DFT results

Fe1 Ru1 Si1 Ti1 in F-43m, cubic by r²SCAN -> r2SCAN gap without the coupling 0.59 eV
tantalum pentoxide (Ta2O5) in Cm, monoclinic by r²SCAN -> r2SCAN gap without the coupling 3.60 eV; vs lab value: Ta2O5 (phase not stated): band gap = 4.0 eV
Bi2 Pt4 Sb2 Ti3 in I-42m, tetragonal by r²SCAN -> r2SCAN gap without the coupling 0.70 eV
scandium oxyfluoride (ScOF) in P4_12_12, tetragonal by r²SCAN -> r2SCAN gap without the coupling 4.79 eV
orthorhombic zinc germanium nitride in Pna2_1, orthorhombic by r²SCAN -> r2SCAN gap without the coupling 2.30 eV; vs lab value: band gap = 3.2 eV (powder, diffuse reflectance at room temperature)
cadmium tetrabromoaluminate (CdAl2Br8) in C2/m, monoclinic by r²SCAN -> r2SCAN gap without the coupling 3.68 eV
As1 B1 Ba3 S7 in Pnma, orthorhombic by r²SCAN -> r2SCAN gap without the coupling 1.78 eV
Cs2 O5 Se2 in Cm, monoclinic by r²SCAN -> r2SCAN gap without the coupling 3.94 eV
C10H8CdCl4N2 in P2_1/c, monoclinic by r²SCAN -> r2SCAN gap without the coupling 3.72 eV
Np1 O6 Pa1 in I4/mmm, tetragonal by r²SCAN -> r2SCAN gap without the coupling 1.01 eV
Bi1 Sb1 Te3 in R3m, rhombohedral by r²SCAN -> r2SCAN gap without the coupling 0.51 eV
As2 O8 Ra1 Ti1 in C2/m, monoclinic by r²SCAN -> r2SCAN gap without the coupling 3.10 eV